Q: What does MACE-MPA-0 (machine-learned potential) give for magnesium cyanamide (space group R$\bar{3}$m)?
A: The volume is 11.5 Å³/atom.

Q: What does DFT (PBE) give for MnFeNi$_2$P$_2$ (space group Pmn2$_1$) (under uniaxial strain of -2% in the [100] direction)?
A: The density of states within about 0.4 eV of the Fermi level is 0.697 states/eV per atom, the spin polarisation near the Fermi level is -53.48 %, the largest spin moment on one atom is 2.119 μB, the energy relative to the unstrained cell is 2.443 meV/atom and the uniaxial stress, positive in tension is -3.291 GPa.

Task: estimate the DFT (PBE) result for ordered Mg$_{0.5}$Zn$_{0.5}$O (space group P3m1) (ε$_{biax}$ = -0.8% in the (0001) plane).
Answer: strain normal to the (0001) plane 0.792 %

Q: What does r2SCAN meta-GGA give for Sc$_4$Mn$_7$Al (space group P$\bar{3}$m1) (under uniaxial strain of -1% in the [11$\bar{2}$0] direction)?
A: The lattice constant a is 4.864 Å, the lattice constant c is 8.285 Å, the density is 5.829 g/cm³, the mean distance to the nearest neighbour is 2.539 Å, the shortest distance from Mn to its first shell of neighbours is 2.336 Å and the longest distance from Mn to its first shell of neighbours is 3.033 Å.

Task: estimate the DFT (PBE) result for Ti$_3$Si$_3$N$_8$ (space group R$\bar{3}$m) (keeping the Ge$_3$Si$_3$N$_8$ lattice).
Answer: mean distance to the nearest neighbour 1.897 Å and mean distance from the Ti site to its first shell of neighbours 1.945 Å

Q: What does DFT (PBE) give for ordered Sc$_{0.5}$In$_{0.25}$Al$_{0.25}$N (space group Cmmm) (under uniaxial strain of -1% in the [100] direction)?
A: The volume is 11.1 Å³/atom.

Q: What does r2SCAN meta-GGA give for KBiTi$_2$O$_6$ (space group Fm$\bar{3}$m) (at 8 GPa)?
A: The volume is 11.3 Å³/atom.

Q: What does DFT (PBE) give for HfNb$_4$N$_5$ (space group I4/m)?
A: The lattice constant a is 7.097 Å, the lattice constant c is 4.384 Å, the density is 9.328 g/cm³, the mean distance to the nearest neighbour is 2.184 Å, the shortest distance from N to its first shell of neighbours is 2.183 Å and the longest distance from N to its first shell of neighbours is 2.354 Å.

Q: What does GW (G0W0 from PBE) give for 1T-SnSe2 (space group P-3m1)?
A: The calculated smallest direct gap is 1.318 eV.
In the lab, it shows a smallest direct gap of 1.62 eV (optical measurement).

Task: estimate the RPBE result for Li$_6$NBr$_3$ (space group Fm$\bar{3}$m).
Answer: calculated band gap 2.43 eV

Task: estimate the PET-OMat-S (machine-learned potential) result for ordered Sc$_{0.5}$Ga$_{0.5}$N (space group P4/mmm) (ε$_{biax}$ = +4.5% in the (001) plane).
Answer: volume 11.5 Å³/atom

Task: estimate the r2SCAN meta-GGA result for ordered InGa$_{0.5}$Al$_{0.5}$S$_3$ (space group P$\bar{6}$m2) (at 2 GPa).
Answer: change in volume -2.206 %

Q: What does rVV10 give for palladium diphosphide (space group C2/c) (remark: doubtful: it includes the strain energy of another functional's geometry)?
A: The formation energy is -0.38 eV/atom.

Task: estimate the MACE-MPA-0 (machine-learned potential) result for indium(III) chloride (space group P$\bar{3}$m1) (at 12 GPa).
Answer: volume 21.1 Å³/atom

Task: estimate the rev-vdW-DF2 result for PtSbF (space group P3m1) (at 2 GPa).
Answer: lattice constant a 3.710 Å, lattice constant c 4.514 Å, density 10.36 g/cm³, mean distance to the nearest neighbour 2.532 Å and mean distance from the Sb site to its 3 nearest neighbours 2.600 Å

Q: What does revPBE give for ScAl2N3 (space group P3m1)?
A: The calculated smallest direct gap is 3.119 eV.

Q: What does DFT-LDA give for AlTaN2O (space group Fmmm)?
A: The calculated band gap is 0.00 eV.

Task: estimate the DFT (PBEsol) result for K2NiF4-type Ba$_2$ZrS$_4$ (ε$_{biax}$ = -1% in the (001) plane).
Answer: lowest optical phonon at the zone centre (negative if imaginary) -46.08 cm⁻¹

Task: estimate the HSE06 hybrid DFT result for ordered In$_{0.5}$Ga$_{0.5}$Te (space group I4/mcm).
Answer: calculated band gap 0.00 eV

Task: estimate the DFT (PBE) result for an isolated sheet of SnBiSbTe$_4$ (biaxial in-plane strain ε = +3%).
Answer: ionization potential 5.25 eV

Q: What does DFT (PBE) give for SrMgSe$_2$ (space group R$\bar{3}$m) (ε$_{biax}$ = -0.75% in the (0001) plane)?
A: The energy relative to the unstrained cell is 0.876 meV/atom and the mean in-plane stress, positive in tension is -0.722 GPa.

Q: What does DFT (PBEsol) give for ordered In$_{0.5}$Ga$_{0.5}$AlO$_3$ (space group Cm) (ε$_{biax}$ = -1.5% in the (010) plane)?
A: The hole mass (harmonic mean over directions) is 2.485 m_e, the energy relative to the unstrained cell is 5.515 meV/atom and the mean in-plane stress, positive in tension is -5.228 GPa.

Task: estimate the DFT-LDA result for T2-MgAl$_2$C$_2$ (ε$_{biax}$ = -2.4% in the (11$\bar{2}$0) plane).
Answer: calculated smallest direct gap 2.772 eV

Q: What does DFT (PBEsol) give for Fe$_4$Co$_3$Ni (space group Im$\bar{3}$m)?
A: The formation energy is 0.01 eV/atom.